DFT results

Cr1 S2 Zr1 [#25]
functional: GGA-PBE
remark: not the ground state
calculated band gap: 0.0 eV

Co2 Fe5 Mn1 Ni1 Pt1 [#6]
functional: optB86b-vdW
calculated band gap: 0.0 eV

CaH4ZnO4, sheet, -1% biaxial strain in its plane
functional: HSE06@PBE
calculated band gap: 4.7 eV

Ge2Al2Se5 [P-3m1]
functional: DFT-LDA
calculated band gap: 0.0 eV

Os1 Pb1 [#198]
functional: GGA-PBEsol
remark: doubtful: the gap is so narrow that the bands may be crossed or inverted
calculated band gap: 0.1 eV

Mo1 V2 W1 Zr2 [#12]
functional: DFT-LDA
calculated band gap: 0.0 eV

ordered Mg0.6Zn0.4O [#166], uniaxially strained by -3% along [0001]
functional: GGA-PBEsol
calculated band gap: 3.0 eV

Pt1 Se4 Sn1, sheet, -1% in-plane biaxial strain
functional: GGA-PBEsol
calculated band gap: 0.7 eV

BaSrHfSnO6 [F-43m]
functional: GGA-PBEsol
calculated band gap: 4.0 eV

In2YAl3N6 [Cm]
functional: HSE06@PBE
calculated band gap: 2.6 eV

As1 Na1 Se2 [#166]
functional: r²SCAN
calculated band gap: 1.0 eV
experimental value: As1 Na1 Se2 (gamma, monoclinic Pc): band gap 1.87 eV (powder, 300 K, diffuse reflectance)

WTeMo2O12 [Cm], -1.5% biaxial strain in the (001) plane
functional: HSE06@PBE
calculated band gap: 2.7 eV